rev-vdW-DF2 run on rutile SnO2 in P42/mnm, +0.75% shear strain between [110] and [001] finished: calculated smallest direct gap = 1.113 eV; vs measured: unstrained SnO2 (P42/mnm): band gap 3.6 eV (300 K, optical)